Calculated properties

| crystal | symmetry | method | bulk modulus K [GPa] | lab value |
|---|---|---|---|---|
| zinc-blende InSb | F-43m | BLYP | 29 | bulk modulus = 47.3 GPa |
| FeOCl | Pmmn, #59 | vdW-DF-cx | 32 | bulk modulus = 45 GPa (FeOCl type, 6 K, XRD equation of state) |
| thorianite (ThO2) | - | MS2 | 204 | bulk modulus = 193 GPa (298 K) |
| Ag | Fm-3m | rVV10 | 93 | bulk modulus = 105 GPa |